| Compound | Space group | lab value | Theory | Shear modulus [GPa] | Young's modulus [GPa] |
|---|---|---|---|---|---|
| LuMoC$_2$ | #62 | - | r2SCAN | 119.6 | 302 |
| Lu2Sn2O7 | Fd-3m | - | r2SCAN | 105 | 267 |
| ScHfAl$_3$C$_4$ | #186 | - | r2SCAN | 153.1 | 362 |
| YbBeF$_4$ | #88 | - | r2SCAN | 41 | 107 |
| BaZnO$_2$ | #152 | - | r2SCAN | 36 | 96 |
| TmScO3 | Pnma | - | r2SCAN | 90 | 231 |
| MnHfN$_2$ | #141 | - | r2SCAN | 133 | 325 |
| Nd$_2$Si$_2$O$_7$ | #14 | Nd2Si2O7 (type A, P41): Young's modulus 153 GPa (ceramic, 300 K, nanoindentation) | r2SCAN | 52 | 134 |